DFT results

With Boltzmann equation in PET-MAD (on a structure that the potential relaxed and DFT didn't), we obtain for NaAgRh2O4 in P2/m (temperature: 300) an average lattice thermal conductivity at 300 K from the Boltzmann transport equation with a machine-learned potential of 7.50 W/m-K, a largest eigenvalue of the κ<sub>l</sub> tensor at 300 K (MLIP + BTE) of 11.00 W/m-K, a κ<sub>L</sub> along the lowest-κ direction at 300 K (MLIP, BTE) of 2.20 W/m-K, a lattice thermal conductivity anisotropy ratio κ<sub>max</sub>/κ<sub>min</sub> at 300 K (BTE, machine-learned potential) of 5.04, a κ<sub>L</sub>,avg (300 K, isotopically pure, BTE, MLIP) of 7.50 W/m-K and a mean relative phonon linewidth at 300 K (BTE, machine-learning potential) of 1.8 %. With Boltzmann equation in PET-MAD, on a structure that the potential relaxed and DFT didn't, we obtain for Ba3Co(CN)3 in P63/m (temperature: 300) an average lattice thermal conductivity at 300 K from the Boltzmann transport equation with a machine-learned potential of 1.74 W/m-K, a largest eigenvalue of the κ<sub>l</sub> tensor at 300 K (MLIP + BTE) of 2.95 W/m-K, a κ<sub>L</sub> along the lowest-κ direction at 300 K (MLIP, BTE) of 1.13 W/m-K, a lattice thermal conductivity anisotropy ratio κ<sub>max</sub>/κ<sub>min</sub> at 300 K (BTE, machine-learned potential) of 2.61, a κ<sub>L</sub>,avg (300 K, isotopically pure, BTE, MLIP) of 1.75 W/m-K and a mean relative phonon linewidth at 300 K (BTE, machine-learning potential) of 7.1 %. With Boltzmann equation in PET-OMat (on a structure that the potential relaxed and DFT didn't), we obtain for KCeIO6 in P312 (temperature: 300) an average lattice thermal conductivity at 300 K from the Boltzmann transport equation with a machine-learned potential of 1.50 W/m-K, a largest eigenvalue of the κ<sub>l</sub> tensor at 300 K (MLIP + BTE) of 2.00 W/m-K, a κ<sub>L</sub> along the lowest-κ direction at 300 K (MLIP, BTE) of 0.60 W/m-K, a lattice thermal conductivity anisotropy ratio κ<sub>max</sub>/κ<sub>min</sub> at 300 K (BTE, machine-learned potential) of 3.26, a κ<sub>L</sub>,avg (300 K, isotopically pure, BTE, MLIP) of 1.50 W/m-K and a mean relative phonon linewidth at 300 K (BTE, machine-learning potential) of 3.1 %. Calculations on YBO<sub>3</sub> (yttrium orthoborate) in C2/c, No. 15 (temperature: 300) with Boltzmann equation in PET-MAD, on a structure that the potential relaxed and DFT didn't yield an average lattice thermal conductivity at 300 K from the Boltzmann transport equation with a machine-learned potential of 6.09 W/m-K, a largest eigenvalue of the κ<sub>l</sub> tensor at 300 K (MLIP + BTE) of 6.48 W/m-K, a κ<sub>L</sub> along the lowest-κ direction at 300 K (MLIP, BTE) of 5.70 W/m-K, a lattice thermal conductivity anisotropy ratio κ<sub>max</sub>/κ<sub>min</sub> at 300 K (BTE, machine-learned potential) of 1.14, a κ<sub>L</sub>,avg (300 K, isotopically pure, BTE, MLIP) of 6.10 W/m-K and a mean relative phonon linewidth at 300 K (BTE, machine-learning potential) of 1.7 %. Calculations on La<sub>2</sub>NI<sub>2</sub>Br in Ibam, No. 72 (temperature: 300) with Boltzmann equation in PET-MAD, on a structure that the potential relaxed and DFT didn't yield an average lattice thermal conductivity at 300 K from the Boltzmann transport equation with a machine-learned potential of 0.87 W/m-K, a largest eigenvalue of the κ<sub>l</sub> tensor at 300 K (MLIP + BTE) of 1.60 W/m-K, a κ<sub>L</sub> along the lowest-κ direction at 300 K (MLIP, BTE) of 0.37 W/m-K, a lattice thermal conductivity anisotropy ratio κ<sub>max</sub>/κ<sub>min</sub> at 300 K (BTE, machine-learned potential) of 4.26, a κ<sub>L</sub>,avg (300 K, isotopically pure, BTE, MLIP) of 0.88 W/m-K and a mean relative phonon linewidth at 300 K (BTE, machine-learning potential) of 4.6 %. With Boltzmann equation in PET-MAD, on a structure that the potential relaxed and DFT didn't, we obtain for BaHgIn<sub>2</sub>P<sub>2</sub> in R-3m, No. 166 (temperature: 300) an average lattice thermal conductivity at 300 K from the Boltzmann transport equation with a machine-learned potential of 4.85 W/m-K, a largest eigenvalue of the κ<sub>l</sub> tensor at 300 K (MLIP + BTE) of 5.69 W/m-K, a κ<sub>L</sub> along the lowest-κ direction at 300 K (MLIP, BTE) of 4.43 W/m-K, a lattice thermal conductivity anisotropy ratio κ<sub>max</sub>/κ<sub>min</sub> at 300 K (BTE, machine-learned potential) of 1.28, a κ<sub>L</sub>,avg (300 K, isotopically pure, BTE, MLIP) of 4.89 W/m-K and a mean relative phonon linewidth at 300 K (BTE, machine-learning potential) of 1.4 %. Calculations on Cd2Pt3O8 in C2/m (temperature: 300) with Boltzmann equation in PET-MAD, on a structure that the potential relaxed and DFT didn't yield an average lattice thermal conductivity at 300 K from the Boltzmann transport equation with a machine-learned potential of 11.47 W/m-K, a largest eigenvalue of the κ<sub>l</sub> tensor at 300 K (MLIP + BTE) of 14.70 W/m-K, a κ<sub>L</sub> along the lowest-κ direction at 300 K (MLIP, BTE) of 5.84 W/m-K, a lattice thermal conductivity anisotropy ratio κ<sub>max</sub>/κ<sub>min</sub> at 300 K (BTE, machine-learned potential) of 2.52, a κ<sub>L</sub>,avg (300 K, isotopically pure, BTE, MLIP) of 11.60 W/m-K and a mean relative phonon linewidth at 300 K (BTE, machine-learning potential) of 1.0 %. Calculations on RbMg<sub>2</sub>BiTe in I4mm, No. 107 (temperature: 300) with Boltzmann equation in PET-MAD, on a structure that the potential relaxed and DFT didn't yield an average lattice thermal conductivity at 300 K from the Boltzmann transport equation with a machine-learned potential of 1.23 W/m-K, a largest eigenvalue of the κ<sub>l</sub> tensor at 300 K (MLIP + BTE) of 1.63 W/m-K, a κ<sub>L</sub> along the lowest-κ direction at 300 K (MLIP, BTE) of 0.43 W/m-K, a lattice thermal conductivity anisotropy ratio κ<sub>max</sub>/κ<sub>min</sub> at 300 K (BTE, machine-learned potential) of 3.84, a κ<sub>L</sub>,avg (300 K, isotopically pure, BTE, MLIP) of 1.27 W/m-K and a mean relative phonon linewidth at 300 K (BTE, machine-learning potential) of 3.3 %. With Boltzmann equation in PET-MAD, on a structure that the potential relaxed and DFT didn't, we obtain for AlZrF<sub>7</sub> in Cmme, No. 67 (temperature: 300) an average lattice thermal conductivity at 300 K from the Boltzmann transport equation with a machine-learned potential of 6.60 W/m-K, a largest eigenvalue of the κ<sub>l</sub> tensor at 300 K (MLIP + BTE) of 8.33 W/m-K, a κ<sub>L</sub> along the lowest-κ direction at 300 K (MLIP, BTE) of 5.14 W/m-K, a lattice thermal conductivity anisotropy ratio κ<sub>max</sub>/κ<sub>min</sub> at 300 K (BTE, machine-learned potential) of 1.62, a κ<sub>L</sub>,avg (300 K, isotopically pure, BTE, MLIP) of 6.62 W/m-K and a mean relative phonon linewidth at 300 K (BTE, machine-learning potential) of 2.5 %. Calculations on KBeB<sub>3</sub>N<sub>4</sub> in P-6m2, No. 187 (temperature: 300) with Boltzmann equation in PET-MAD, on a structure that the potential relaxed and DFT didn't yield an average lattice thermal conductivity at 300 K from the Boltzmann transport equation with a machine-learned potential of 18.14 W/m-K, a largest eigenvalue of the κ<sub>l</sub> tensor at 300 K (MLIP + BTE) of 26.16 W/m-K, a κ<sub>L</sub> along the lowest-κ direction at 300 K (MLIP, BTE) of 2.10 W/m-K, a lattice thermal conductivity anisotropy ratio κ<sub>max</sub>/κ<sub>min</sub> at 300 K (BTE, machine-learned potential) of 12.43, a κ<sub>L</sub>,avg (300 K, isotopically pure, BTE, MLIP) of 19.94 W/m-K and a mean relative phonon linewidth at 300 K (BTE, machine-learning potential) of 5.6 %. Calculations on scheelite-type SrZnF<sub>4</sub> (temperature: 300) with Boltzmann equation in PET-MAD (on a structure that the potential relaxed and DFT didn't) yield an average lattice thermal conductivity at 300 K from the Boltzmann transport equation with a machine-learned potential of 1.50 W/m-K, a largest eigenvalue of the κ<sub>l</sub> tensor at 300 K (MLIP + BTE) of 1.70 W/m-K, a κ<sub>L</sub> along the lowest-κ direction at 300 K (MLIP, BTE) of 1.20 W/m-K, a lattice thermal conductivity anisotropy ratio κ<sub>max</sub>/κ<sub>min</sub> at 300 K (BTE, machine-learned potential) of 1.32, a κ<sub>L</sub>,avg (300 K, isotopically pure, BTE, MLIP) of 1.50 W/m-K and a mean relative phonon linewidth at 300 K (BTE, machine-learning potential) of 7.5 %. Calculations on Si<sub>3</sub>O<sub>4</sub>NCl in Cm, No. 8 (temperature: 300) with Boltzmann equation in PET-MAD, on a structure that the potential relaxed and DFT didn't yield an average lattice thermal conductivity at 300 K from the Boltzmann transport equation with a machine-learned potential of 14.69 W/m-K, a largest eigenvalue of the κ<sub>l</sub> tensor at 300 K (MLIP + BTE) of 16.75 W/m-K, a κ<sub>L</sub> along the lowest-κ direction at 300 K (MLIP, BTE) of 13.06 W/m-K, a lattice thermal conductivity anisotropy ratio κ<sub>max</sub>/κ<sub>min</sub> at 300 K (BTE, machine-learned potential) of 1.28, a κ<sub>L</sub>,avg (300 K, isotopically pure, BTE, MLIP) of 15.07 W/m-K and a mean relative phonon linewidth at 300 K (BTE, machine-learning potential) of 1.0 %. Calculations on SrBe<sub>2</sub>P<sub>2</sub> in I4/mmm, No. 139 (temperature: 300) with Boltzmann equation in PET-OMAD (on a structure that the potential relaxed and DFT didn't) yield an average lattice thermal conductivity at 300 K from the Boltzmann transport equation with a machine-learned potential of 4.60 W/m-K, a largest eigenvalue of the κ<sub>l</sub> tensor at 300 K (MLIP + BTE) of 5.60 W/m-K, a κ<sub>L</sub> along the lowest-κ direction at 300 K (MLIP, BTE) of 2.80 W/m-K, a lattice thermal conductivity anisotropy ratio κ<sub>max</sub>/κ<sub>min</sub> at 300 K (BTE, machine-learned potential) of 2.01, a κ<sub>L</sub>,avg (300 K, isotopically pure, BTE, MLIP) of 4.70 W/m-K and a mean relative phonon linewidth at 300 K (BTE, machine-learning potential) of 3.3 %. With Boltzmann equation in PET-MAD, on a structure that the potential relaxed and DFT didn't, we obtain for Cu<sub>2</sub>AlBSe<sub>4</sub> in I-4, No. 82 (temperature: 300) an average lattice thermal conductivity at 300 K from the Boltzmann transport equation with a machine-learned potential of 5.02 W/m-K, a largest eigenvalue of the κ<sub>l</sub> tensor at 300 K (MLIP + BTE) of 5.41 W/m-K, a κ<sub>L</sub> along the lowest-κ direction at 300 K (MLIP, BTE) of 4.82 W/m-K, a lattice thermal conductivity anisotropy ratio κ<sub>max</sub>/κ<sub>min</sub> at 300 K (BTE, machine-learned potential) of 1.12, a κ<sub>L</sub>,avg (300 K, isotopically pure, BTE, MLIP) of 5.12 W/m-K and a mean relative phonon linewidth at 300 K (BTE, machine-learning potential) of 1.9 %. With Boltzmann equation in PET-MAD, on a structure that the potential relaxed and DFT didn't, we obtain for NaCoO<sub>2</sub> (sodium cobalt oxide) in P6<sub>3</sub>/mmc, No. 194 (temperature: 300) an average lattice thermal conductivity at 300 K from the Boltzmann transport equation with a machine-learned potential of 38.33 W/m-K, a largest eigenvalue of the κ<sub>l</sub> tensor at 300 K (MLIP + BTE) of 52.12 W/m-K, a κ<sub>L</sub> along the lowest-κ direction at 300 K (MLIP, BTE) of 10.75 W/m-K, a lattice thermal conductivity anisotropy ratio κ<sub>max</sub>/κ<sub>min</sub> at 300 K (BTE, machine-learned potential) of 4.85, a κ<sub>L</sub>,avg (300 K, isotopically pure, BTE, MLIP) of 38.35 W/m-K and a relative coherence contribution to the lattice thermal conductivity at 300 K (BTE, machine-learned potential) of 1 %. Experimentally, NaCoO2 (R-3m) has a thermal conductivity of 37 W/(m K) (in the basal plane, 300 K). With Boltzmann equation in PET-MAD, on a structure that the potential relaxed and DFT didn't, we obtain for KSbTeO<sub>6</sub> in P312, No. 149 (temperature: 300) an average lattice thermal conductivity at 300 K from the Boltzmann transport equation with a machine-learned potential of 8.27 W/m-K, a largest eigenvalue of the κ<sub>l</sub> tensor at 300 K (MLIP + BTE) of 11.82 W/m-K, a κ<sub>L</sub> along the lowest-κ direction at 300 K (MLIP, BTE) of 1.17 W/m-K, a lattice thermal conductivity anisotropy ratio κ<sub>max</sub>/κ<sub>min</sub> at 300 K (BTE, machine-learned potential) of 10.09, a κ<sub>L</sub>,avg (300 K, isotopically pure, BTE, MLIP) of 8.38 W/m-K and a mean relative phonon linewidth at 300 K (BTE, machine-learning potential) of 1.3 %. Calculations on Rh<sub>2</sub>S<sub>3</sub> (dirhodium trisulfide) in R-3, No. 148 (temperature: 300) with Boltzmann equation in PET-MAD, on a structure that the potential relaxed and DFT didn't yield an average lattice thermal conductivity at 300 K from the Boltzmann transport equation with a machine-learned potential of 6.31 W/m-K, a largest eigenvalue of the κ<sub>l</sub> tensor at 300 K (MLIP + BTE) of 8.09 W/m-K, a κ<sub>L</sub> along the lowest-κ direction at 300 K (MLIP, BTE) of 2.74 W/m-K, a lattice thermal conductivity anisotropy ratio κ<sub>max</sub>/κ<sub>min</sub> at 300 K (BTE, machine-learned potential) of 2.95, a κ<sub>L</sub>,avg (300 K, isotopically pure, BTE, MLIP) of 6.32 W/m-K and a mean relative phonon linewidth at 300 K (BTE, machine-learning potential) of 1.4 %. Calculations on NaBaP in P-62m, No. 189 (temperature: 300) with Boltzmann equation in PET-MAD (on a structure that the potential relaxed and DFT didn't) yield an average lattice thermal conductivity at 300 K from the Boltzmann transport equation with a machine-learned potential of 2.10 W/m-K, a largest eigenvalue of the κ<sub>l</sub> tensor at 300 K (MLIP + BTE) of 2.60 W/m-K, a κ<sub>L</sub> along the lowest-κ direction at 300 K (MLIP, BTE) of 1.80 W/m-K, a lattice thermal conductivity anisotropy ratio κ<sub>max</sub>/κ<sub>min</sub> at 300 K (BTE, machine-learned potential) of 1.45, a κ<sub>L</sub>,avg (300 K, isotopically pure, BTE, MLIP) of 2.10 W/m-K and a mean relative phonon linewidth at 300 K (BTE, machine-learning potential) of 2.5 %. With Boltzmann equation in PET-MAD, on a structure that the potential relaxed and DFT didn't, we obtain for KPt<sub>2</sub>Se<sub>3</sub> in R-3m, No. 166 (temperature: 300) an average lattice thermal conductivity at 300 K from the Boltzmann transport equation with a machine-learned potential of 2.26 W/m-K, a largest eigenvalue of the κ<sub>l</sub> tensor at 300 K (MLIP + BTE) of 3.16 W/m-K, a κ<sub>L</sub> along the lowest-κ direction at 300 K (MLIP, BTE) of 0.47 W/m-K, a lattice thermal conductivity anisotropy ratio κ<sub>max</sub>/κ<sub>min</sub> at 300 K (BTE, machine-learned potential) of 6.73, a κ<sub>L</sub>,avg (300 K, isotopically pure, BTE, MLIP) of 2.30 W/m-K and a mean relative phonon linewidth at 300 K (BTE, machine-learning potential) of 1.6 %. With Boltzmann equation in PET-MAD, on a structure that the potential relaxed and DFT didn't, we obtain for LiSrAs in P-6m2, No. 187 (temperature: 300, grain: 50) an average lattice thermal conductivity at 300 K from the Boltzmann transport equation with a machine-learned potential of 3.92 W/m-K, a largest eigenvalue of the κ<sub>l</sub> tensor at 300 K (MLIP + BTE) of 4.35 W/m-K, a κ<sub>L</sub> along the lowest-κ direction at 300 K (MLIP, BTE) of 3.70 W/m-K, a lattice thermal conductivity anisotropy ratio κ<sub>max</sub>/κ<sub>min</sub> at 300 K (BTE, machine-learned potential) of 1.18, a κ<sub>L</sub>,avg (300 K, isotopically pure, BTE, MLIP) of 3.95 W/m-K and a mean relative phonon linewidth at 300 K (BTE, machine-learning potential) of 1.4 %. With Boltzmann equation in PET-MAD, on a structure that the potential relaxed and DFT didn't, we obtain for La<sub>2</sub>CO<sub>5</sub> in Cmcm, No. 63 (temperature: 300) an average lattice thermal conductivity at 300 K from the Boltzmann transport equation with a machine-learned potential of 3.53 W/m-K, a largest eigenvalue of the κ<sub>l</sub> tensor at 300 K (MLIP + BTE) of 3.73 W/m-K, a κ<sub>L</sub> along the lowest-κ direction at 300 K (MLIP, BTE) of 3.27 W/m-K, a lattice thermal conductivity anisotropy ratio κ<sub>max</sub>/κ<sub>min</sub> at 300 K (BTE, machine-learned potential) of 1.14, a κ<sub>L</sub>,avg (300 K, isotopically pure, BTE, MLIP) of 3.55 W/m-K and a mean relative phonon linewidth at 300 K (BTE, machine-learning potential) of 3.9 %. With Boltzmann equation in PET-OMat (on a structure that the potential relaxed and DFT didn't), we obtain for SrZrV<sub>2</sub>O<sub>8</sub> in I-4, No. 82 (temperature: 300) an average lattice thermal conductivity at 300 K from the Boltzmann transport equation with a machine-learned potential of 1.80 W/m-K, a largest eigenvalue of the κ<sub>l</sub> tensor at 300 K (MLIP + BTE) of 2.00 W/m-K, a κ<sub>L</sub> along the lowest-κ direction at 300 K (MLIP, BTE) of 1.40 W/m-K, a lattice thermal conductivity anisotropy ratio κ<sub>max</sub>/κ<sub>min</sub> at 300 K (BTE, machine-learned potential) of 1.40, a κ<sub>L</sub>,avg (300 K, isotopically pure, BTE, MLIP) of 1.80 W/m-K and a mean relative phonon linewidth at 300 K (BTE, machine-learning potential) of 6.2 %. With Boltzmann equation in PET-MAD, on a structure that the potential relaxed and DFT didn't, we obtain for TlCa<sub>6</sub>Cl<sub>13</sub> in R-3, No. 148 (temperature: 300) an average lattice thermal conductivity at 300 K from the Boltzmann transport equation with a machine-learned potential of 0.54 W/m-K, a largest eigenvalue of the κ<sub>l</sub> tensor at 300 K (MLIP + BTE) of 0.60 W/m-K, a κ<sub>L</sub> along the lowest-κ direction at 300 K (MLIP, BTE) of 0.52 W/m-K, a lattice thermal conductivity anisotropy ratio κ<sub>max</sub>/κ<sub>min</sub> at 300 K (BTE, machine-learned potential) of 1.16, a κ<sub>L</sub>,avg (300 K, isotopically pure, BTE, MLIP) of 0.55 W/m-K and a mean relative phonon linewidth at 300 K (BTE, machine-learning potential) of 6.1 %. With Boltzmann equation in PET-OMAD (on a structure that the potential relaxed and DFT didn't), we obtain for NaGeP in P6<sub>3</sub>mc, No. 186 (temperature: 300) an average lattice thermal conductivity at 300 K from the Boltzmann transport equation with a machine-learned potential of 6.20 W/m-K, a largest eigenvalue of the κ<sub>l</sub> tensor at 300 K (MLIP + BTE) of 8.10 W/m-K, a κ<sub>L</sub> along the lowest-κ direction at 300 K (MLIP, BTE) of 2.30 W/m-K, a lattice thermal conductivity anisotropy ratio κ<sub>max</sub>/κ<sub>min</sub> at 300 K (BTE, machine-learned potential) of 3.50, a κ<sub>L</sub>,avg (300 K, isotopically pure, BTE, MLIP) of 6.50 W/m-K and a mean relative phonon linewidth at 300 K (BTE, machine-learning potential) of 1.6 %. Calculations on KLa<sub>2</sub>PaO<sub>6</sub> in P-3m1, No. 164 (temperature: 300) with Boltzmann equation in PET-MAD, on a structure that the potential relaxed and DFT didn't yield an average lattice thermal conductivity at 300 K from the Boltzmann transport equation with a machine-learned potential of 3.54 W/m-K, a largest eigenvalue of the κ<sub>l</sub> tensor at 300 K (MLIP + BTE) of 4.60 W/m-K, a κ<sub>L</sub> along the lowest-κ direction at 300 K (MLIP, BTE) of 1.42 W/m-K, a lattice thermal conductivity anisotropy ratio κ<sub>max</sub>/κ<sub>min</sub> at 300 K (BTE, machine-learned potential) of 3.24, a κ<sub>L</sub>,avg (300 K, isotopically pure, BTE, MLIP) of 3.55 W/m-K and a mean relative phonon linewidth at 300 K (BTE, machine-learning potential) of 3.4 %. Calculations on dolomite calcium magnesium dicarbonate in R-3, No. 148 (temperature: 300) with Boltzmann equation in PET-MAD, on a structure that the potential relaxed and DFT didn't yield an average lattice thermal conductivity at 300 K from the Boltzmann transport equation with a machine-learned potential of 6.75 W/m-K, a largest eigenvalue of the κ<sub>l</sub> tensor at 300 K (MLIP + BTE) of 7.06 W/m-K, a κ<sub>L</sub> along the lowest-κ direction at 300 K (MLIP, BTE) of 6.12 W/m-K, a lattice thermal conductivity anisotropy ratio κ<sub>max</sub>/κ<sub>min</sub> at 300 K (BTE, machine-learned potential) of 1.15, a κ<sub>L</sub>,avg (300 K, isotopically pure, BTE, MLIP) of 6.80 W/m-K and a mean relative phonon linewidth at 300 K (BTE, machine-learning potential) of 2.0 %. As measured, CaMg(CO3)2 (R-3) has a thermal conductivity of 5.51 W/(m K) (dolomite, 293 K).